{"formula": "ZrTi₂VSi₄", "sg": "Pmm2, #25", "xc": "revTPSS", "calculated VBM–CBM gap [eV]": 0.00}
{"formula": "Na₂Sr₆BiSbO₁₂", "sg": "R3̄, #148", "xc": "HSE06 hybrid DFT", "calculated VBM–CBM gap [eV]": 3.46}
{"formula": "Ta3NbC3Si", "sg": "Immm", "xc": "LAK", "calculated VBM–CBM gap [eV]": 0.00}
{"formula": "Pb2HfTiO6", "sg": "P4/mmm", "xc": "DFT-LDA", "calculated VBM–CBM gap [eV]": 1.64}
{"formula": "YPb₃", "sg": "Pm3̄m, #221", "xc": "PBEsol+SOC", "calculated VBM–CBM gap [eV]": 0.00, "measured": "band gap 0 eV (L1_2, a metal, no gap)"}
{"formula": "InBNP", "sg": "P3m1, #156", "case": "at 4 GPa", "xc": "DFT (PBEsol)", "calculated VBM–CBM gap [eV]": 0.00}
{"formula": "ZrPtS₄", "sg": "P2/m, #10", "case": "+3% uniaxial strain along [010]", "xc": "GW (G0W0 from PBE)", "calculated VBM–CBM gap [eV]": 1.15}
{"formula": "In3BAs4", "sg": "Pm", "case": "+4.5% uniaxial strain along [010]", "xc": "revTPSS", "calculated VBM–CBM gap [eV]": 0.00}
{"formula": "Pb3Ti2SnO9", "sg": "P4/mmm", "case": "at 3 GPa", "xc": "HSE06 hybrid DFT", "calculated VBM–CBM gap [eV]": 2.93}
{"formula": "ZrSnGe₄Si₂O₁₆", "sg": "Cm, #8", "case": "-0.8% uniaxial strain along [001]", "xc": "DFT (PBEsol)", "calculated VBM–CBM gap [eV]": 2.10}
{"formula": "Al₂SbBi", "sg": "P4̄m2, #115", "xc": "PBE0", "calculated VBM–CBM gap [eV]": 1.85}
{"formula": "CdZn₃O₄", "sg": "P4̄3m, #215", "xc": "HSE06@PBE", "calculated VBM–CBM gap [eV]": 1.94, "measured": "CdZn3O4 (alloy, P63mc): band gap 2.46 eV (film, near-band-edge luminescence)"}
{"formula": "CaAg₃", "sg": "I4/mmm, #139", "xc": "r2SCAN meta-GGA", "calculated VBM–CBM gap [eV]": 0.00}
{"formula": "CdPbO₂", "case": "two-dimensional crystal", "xc": "rev-vdW-DF2", "calculated VBM–CBM gap [eV]": 1.38}
{"formula": "GeSi3O8", "sg": "C2", "case": "+1.6% uniaxial strain along [010], other dimensions held", "xc": "HSE06@PBE", "calculated VBM–CBM gap [eV]": 6.81}
{"formula": "MnFe2Si", "sg": "Fm-3m", "xc": "LAK", "calculated VBM–CBM gap [eV]": 0.00}